Calculations on Fe₂NiO₆Ti in R3̄, #148 with r2SCAN+rVV10 yield a density of 5.26 g/cm^3, a formation energy ΔEcp relative to the most competing phases of 17 meV atom⁻¹ and a cohesive energy of 5.81 eV per atom.

With HSE06, we obtain for NaCuZrS3 in Cmcm a calculated Eg^dir of 1.42 eV. In experiments on NaCuZrS3 (Cmcm), the band gap is 1.4 eV (powder, diffuse reflectance).

Calculations on CsF₃Ga in Fm3̄m, #225 with r2SCAN+rVV10 yield a cell volume per atom of 17 Å^3/atom.

Calculations on Al₂Ge₂Sm in P3̄m1, #164 with r2SCAN (remark: 4f levels left out) yield a calculated energy gap of 0.0 eV.

Calculations on CsFe₂O₈P₂ in I4̄, #82 with r2SCAN yield a DOS at EF of 0.769 per eV per atom.

Calculations on P₂Rb₃Sc in Ibam, #72 with r2SCAN yield a net magnetization of 0.0 μB per atom.

Calculations on NiO₅PV in C2/c, #15 with PBE+U yield a net magnetization of 0.5 μB per atom.

Calculations on Br₂NV in C2/m, #12 with r2SCAN+rVV10 yield a calculated energy gap of 1.9 eV.